Computed values

crystal & symmetry & case & measured & method & BEEF-vdW formation energy [eV atom⁻¹] & Bayesian error estimate for the energy of formation (BEEF-vdW) [eV atom⁻¹] & ensemble error estimate for the energy with respect to the mixture of competing phases [meV/atom] & share of ensemble functionals that energetically favor it over the mixture of competing phases [%] \\
\hline
Li3BiTe3 & R-3 & compare: mixture & - & BEEF-vdW & -0.695 & 0.069 & 5 & 0.00 \\
HfTe$_3$ & P2$_1$/m & compare: mixture & - & BEEF-vdW & -0.578 & 0.124 & 24 & 16 \\
Li$_2$CaO$_2$ & P$\bar{3}$m1 & compare: mixture & - & BEEF-vdW & -2.335 & 0.309 & 11 & 1 \\
Ba$_3$Ge$_5$ & Cmcm & compare: mixture & - & BEEF-vdW & -0.578 & 0.072 & 26 & 39 \\
Tb$_2$Ni$_2$Sn & Immm & compare: mixture & - & BEEF-vdW & -0.591 & 0.070 & 22 & 74 \\
B2 RuGa & Pm$\bar{3}$m & compare: mixture & formation enthalpy = -70.8 kJ/mol (give or take 0.024, by direct synthesis calorimetry) & BEEF-vdW & -0.270 & 0.113 & 35 & 44 \\
CoHf$_2$N$_2$ & I4/mmm & compare: mixture & - & BEEF-vdW & -1.317 & 0.182 & 13 & 86 \\
Ag$_6$InSb & Pmm2 & compare: mixture & - & BEEF-vdW & 0.000 & 0.053 & 54 & 31 \\
Y$_2$MgGa$_2$ & P4/mbm & compare: mixture & - & BEEF-vdW & -0.552 & 0.072 & 13 & 29 \\